{"formula": "trimanganese dinitride", "sg": "I4/mmm", "xc": "PBEsol+DMFT", "maximum long-time d-shell magnetic moment in the paramagnetic phase [Bohr magnetons]": 3.714, "maximum short-time (τ = 0) d-shell moment [Bohr magnetons]": 3.886}
{"formula": "Mn2C", "sg": "Pnnm", "case": "spins up-up-down-down", "xc": "HSE12", "calculated band gap E_g [eV]": 0.00}
{"formula": "In6N4PAs", "sg": "P3m1", "xc": "vdW-DF-C09", "cell volume per atom [Å³ per atom]": 19.3}
{"formula": "tricobalt nitride", "sg": "P6_322", "case": "-1.5% biaxial strain in the (11-20) plane", "xc": "DFT-PBEsol", "cell parameter a [angstrom]": 4.433, "lattice parameter c [angstrom]": 4.209, "density ρ [g/cm3]": 8.716, "nearest-neighbor distance averaged over all atoms [angstrom]": 1.834, "smallest first-neighbour distance of cobalt [angstrom]": 1.834, "maximum distance from Co to its first-shell neighbors [angstrom]": 1.850, "expt.": "unstrained Co3N (hexagonal close-packed): density 7.92 g/cm³"}
{"formula": "Sr3ZrTi2O9", "sg": "Cmmm", "case": "at 6 GPa", "xc": "GW (G₀W₀@HSE06)", "calculated band gap E_g [eV]": 4.25}
{"formula": "SrB6", "sg": "Pm-3m", "case": "-0.75% uniaxial strain along [110]", "xc": "PET-OMat-S (machine-learned potential)", "total energy per atom referenced to zero strain [meV/atom]": 0.413, "axial stress under uniaxial loading (tensile positive) [GPa]": -1.700}
{"formula": "Sc4GaSeS2", "sg": "P2/m", "xc": "HSE12s", "calculated band gap E_g [eV]": 0.00}
{"formula": "fluorotribromomethane", "sg": "Pnma", "xc": "r2SCAN+D3(BJ)", "cell volume per atom [Å³ per atom]": 26.1}
{"formula": "Ga4Ru2TaTi", "sg": "P4mm", "case": "on the lattice of TiTaRu2Al4", "xc": "DFT-r2SCAN", "average DOS within approximately ±0.2 eV of the Fermi level [states/eV per atom]": 0.633}
{"formula": "Hf2ReRh", "sg": "P4/mmm", "case": "on the lattice of Hf2MnRh", "xc": "DFT-PBEsol", "bulk modulus B_0 [GPa]": 276}
{"formula": "Rb2LiCdF6", "sg": "Fm-3m", "case": "+1% biaxial strain in the (001) plane", "xc": "DFT (LDA)", "calculated band gap E_g [eV]": 0.00}
{"formula": "elemental sulfur", "sg": "C2/c", "xc": "HSE06+D3", "cell volume per atom [Å³ per atom]": 28.1, "expt.": "S (Fddd): volume 25.32 Å³/atom (diffraction)"}
{"formula": "Ru2TiTa", "sg": "P4/mmm", "xc": "PET-OMat-S (machine-learned potential)", "arithmetic mean of the Voigt and Reuss shear moduli [GPa]": 70.42, "polycrystalline Young's modulus (Hill) [GPa]": 191.4, "C11 [GPa]": 326.3, "C12 [GPa]": 159.9, "C13 [GPa]": 190.4, "C33 [GPa]": 301.8}
{"formula": "CsMnFeCl6", "sg": "P312", "xc": "MACE-MPA-0 (machine-learned potential)", "remark": "not the ground state", "lowest optical-branch frequency at the BZ center (negative for an imaginary mode) [1/cm]": 37.96}
{"formula": "Ag3PtGa3Ge2", "sg": "P-62m", "xc": "PET-MAD-S 1.6 (machine-learned potential)", "remark": "without LO-TO splitting", "highest phonon wavenumber at q = 0 (without LO–TO splitting) [1/cm]": 182}
{"formula": "VCoO3F", "sg": "Cmc2_1", "xc": "PBE+U", "net spin moment [μ_B/atom]": 0.00}
{"formula": "CoMoTiHf", "sg": "P4mm", "xc": "DFT-r2SCAN", "average DOS within approximately ±0.2 eV of the Fermi level [states/eV per atom]": 0.804, "mean carrier speed at the Fermi energy [10⁵ m/s]": 3.685, "spin polarisation near the Fermi level [%]": -1.31}
{"formula": "CmO2", "sg": "Fm-3m", "case": "-0.5% biaxial strain in the (111) plane", "xc": "PBEsol+SOC", "highest spin magnetic moment among all atomic sites [Bohr magnetons]": 5.634, "maximum absolute site-resolved orbital moment m_orb [Bohr magnetons]": 0.656}
{"formula": "FeCuCaGe2", "sg": "I-4m2", "case": "-2.4% biaxial strain in the (001) plane", "xc": "DFT-r2SCAN", "remark": "not the ground state; doubtful", "total energy per atom referenced to zero strain [meV/atom]": 7.322, "avg. in-plane stress (+ = tension) [GPa]": -2.782}
{"formula": "Ni3Co2", "sg": "C2/m", "xc": "DFT-r2SCAN", "average DOS within approximately ±0.2 eV of the Fermi level [states/eV per atom]": 0.964, "spin polarisation near the Fermi level [%]": -72.50, "highest spin magnetic moment among all atomic sites [Bohr magnetons]": 1.925}
{"formula": "SnNi4Pt3", "sg": "C2/m", "xc": "DFT-PBEsol", "calculated band gap E_g [eV]": 0.00}
{"formula": "AlScLu2O6", "sg": "C2/m", "case": "+3% uniaxial strain along [010]", "xc": "DFT-r2SCAN", "hole effective mass (harmonic mean over directions) [m0]": 1.418, "total energy per atom referenced to zero strain [meV/atom]": 8.165, "axial stress under uniaxial loading (tensile positive) [GPa]": 7.807}
{"formula": "Ni4Pd3Pt", "sg": "I4/mmm", "case": "-3% biaxial strain in the (001) plane", "xc": "DFT-r2SCAN", "net spin moment [μ_B/atom]": 0.58}
{"formula": "PtAu4Li4", "sg": "I4/mmm", "xc": "PET-MAD-S 1.6 (machine-learned potential)", "cell volume per atom [Å³ per atom]": 15.5}
{"formula": "InB3N4", "sg": "Amm2", "xc": "PET-OMat-S (machine-learned potential)", "bulk modulus B_0 [GPa]": 169}
{"formula": "BiLi5O5", "sg": "C2/m", "xc": "AM05", "average electron effective mass [m0]": 0.55}
{"formula": "ZrSHCl", "sg": "R3m", "xc": "r2SCAN+D3(BJ)", "formation energy [eV/atom]": -1.61}
{"formula": "WCoPt2", "sg": "I4/mmm", "case": "spins ferromagnetic", "xc": "DFT-PBEsol", "cell parameter a [angstrom]": 3.769, "lattice parameter c [angstrom]": 7.788, "density ρ [g/cm3]": 19.00, "nearest-neighbor distance averaged over all atoms [angstrom]": 2.665}
{"formula": "As6S2Te7", "sg": "C2/m", "xc": "MACE-MPA-0+D3(BJ) (machine-learned potential)", "remark": "without LO-TO splitting", "highest phonon wavenumber at q = 0 (without LO–TO splitting) [1/cm]": 242}
{"formula": "CoBaS2O8", "sg": "R-3", "xc": "DFT-r2SCAN", "highest spin magnetic moment among all atomic sites [Bohr magnetons]": 2.738}
{"formula": "MnPd4Cu", "sg": "P-1", "xc": "DFT-PBEsol", "cell volume per atom [Å³ per atom]": 13.9}
{"formula": "GaNiTlF6", "sg": "P312", "xc": "DD-RSH-CAM", "calculated band gap E_g [eV]": 8.03}